* tetragonal CuGaSnS<sub>4</sub>(110) surface (space group I-4): r2SCAN+rVV10 semilocal IP 6.07 eV, electron affinity (semilocal DFT) 4.59 eV
* CO2 (space group P42/mnm): DD-RSH-CAM theoretical DD-RSH-CAM minimum direct gap minus fundamental gap 0.44 eV
* Ti3RhN (space group Cmcm), interstitial He: r2SCAN net spin moment change of the simulation cell after inserting one helium atom 0.00 μB
* orthorhombic Mg<sub>3</sub>MoN<sub>4</sub>(010) surface (space group Pmn2<sub>1</sub>): r2SCAN ionization energy 4.78 eV
* Sc10In3Te3 (space group P-62m): r2SCAN+rVV10 bulk modulus K 75 GPa
* Zr5RuSb2 (space group I4/mcm), (100) surface: PBEsol work function 3.89 eV
* monoclinic Sc<sub>8</sub>C<sub>2</sub>N<sub>3</sub> (space group C2/m): r2SCAN theoretical density 3.61 g cm⁻³, decomposition energy ΔE<sub>d</sub> (compound minus competing phases) 23 meV atom⁻¹, cohesive energy 6.02 eV per atom, DOS at the Fermi level 0.31 per eV per atom
* V5B6 (space group Cmmm): r2SCAN shear modulus of elasticity 249 GPa, elastic modulus 582 GPa
* trigonal Ba<sub>3</sub>MnNb<sub>2</sub>O<sub>9</sub> (space group P-3m1): r2SCAN V/N 14.0 Å³ per atom; vs experiment: volume 13.93 Å³/atom (diffraction)
* triclinic Li<sub>3</sub>Nb<sub>4</sub>VO<sub>12</sub> (space group P1), neutral O vacancy, O-rich growth conditions: r2SCAN E<sub>form</sub> 5.82 eV
* Ce3S4 (space group I-43d), (321) surface: r2SCAN surface energy per unit area 0.76 J/m2
* 2H delafossite AgAlO<sub>2</sub>: HSE06 theoretical bandgap energy 2.88 eV; vs experiment: AgAlO2 (orthorhombic β, Pna21): band gap 2.95 eV
* orthorhombic Mg<sub>2</sub>ZnS<sub>3</sub> (space group Cmc2<sub>1</sub>): r2SCAN theoretical bandgap energy 3.70 eV
* orthorhombic V<sub>16</sub>Se<sub>15</sub>S (space group Fmm2): r2SCAN enthalpy of formation -1.07 eV per atom
* orthorhombic BaMg<sub>2</sub>O<sub>3</sub> (space group Cmc2<sub>1</sub>): r2SCAN bulk modulus K 94 GPa
* tetragonal Ba<sub>3</sub>Ru<sub>2</sub>O<sub>7</sub> (space group I4/mmm): r2SCAN+U enthalpy of formation -2.14 eV per atom
* orthorhombic Li<sub>2</sub>PdP<sub>2</sub>O<sub>7</sub>(010) surface (space group Imma): r2SCAN+rVV10 electron affinity (semilocal DFT) 4.58 eV, semilocal IP 5.86 eV
* tetragonal HfTiRu<sub>2</sub>(110) surface (space group P4/mmm): the study of adsorption in HSE06+D4 (starting from r2SCAN's structures) HSE06+D4 adsorption energy of hydrogen -1.26 eV
* hexagonal CoRh<sub>3</sub>Al<sub>10</sub>(10-10) surface (space group P6<sub>3</sub>/mmc), spin polarisation off: r2SCAN work function 4.41 eV
* FeAl2O4 (space group Fd-3m), (100) surface: RPBE DFT-RPBE adsorption energy E<sub>ads</sub> of H -0.25 eV
* Y12Al3O5 (space group Ia-3d): r2SCAN theoretical density 4.49 g cm⁻³, decomposition energy ΔE<sub>d</sub> (compound minus competing phases) 115 meV atom⁻¹, cohesive energy 5.37 eV per atom, DOS at the Fermi level 0.42 per eV per atom
* monoclinic GaAl<sub>2</sub>N<sub>3</sub> (space group Cm): HSE06+D3 enthalpy of formation -1.28 eV per atom
* CaCu5-type LaNi5 (space group P6/mmm), (10-11) surface: r2SCAN surface energy per unit area 1.93 J/m2
* cubic MgHf<sub>3</sub>N<sub>4</sub>(100) surface (space group Pm-3m): r2SCAN+rVV10 surface energy per unit area 1.88 J/m2
* monoclinic SrBiO<sub>3</sub>: r2SCAN enthalpy of formation -2.00 eV per atom
* orthorhombic CeHfNi<sub>2</sub>(001) surface (space group Amm2), spin polarisation off: r2SCAN surface energy per unit area 1.33 J/m2
* layered perovskite La<sub>2</sub>Ti<sub>2</sub>O<sub>7</sub> (space group P2<sub>1</sub>), vanadium atom occupying a Ti lattice site: r2SCAN, against HSE06's band edges donor level below the CBM 1.56 eV, defect acceptor level above the valence band edge 3.51 eV, depth of the defect's deepest level from the nearer band edge 1.56 eV
* monoclinic LaAu<sub>3</sub>Si<sub>2</sub> (space group C2/m): r2SCAN+rVV10 theoretical bandgap energy 0.00 eV
* cubic HfNiPb (space group F-43m): r2SCAN theoretical density 12.67 g cm⁻³, decomposition energy ΔE<sub>d</sub> (compound minus competing phases) -49 meV atom⁻¹, cohesive energy 5.03 eV per atom
* tetragonal Zn<sub>7</sub>Ga<sub>16</sub>SnGe<sub>8</sub>N<sub>32</sub> (space group I-42m): r2SCANh theoretical band gap including spin-orbit coupling 0.86 eV, theoretical density 6.15 g cm⁻³, decomposition energy ΔE<sub>d</sub> (compound minus competing phases) 63 meV atom⁻¹
* monoclinic BaBi<sub>2</sub>O<sub>4</sub> (space group C2/m): r2SCAN bulk modulus K 19 GPa
* Ta3Co3C (space group Fd-3m), (311) surface: r2SCAN surface energy per unit area 2.90 J/m2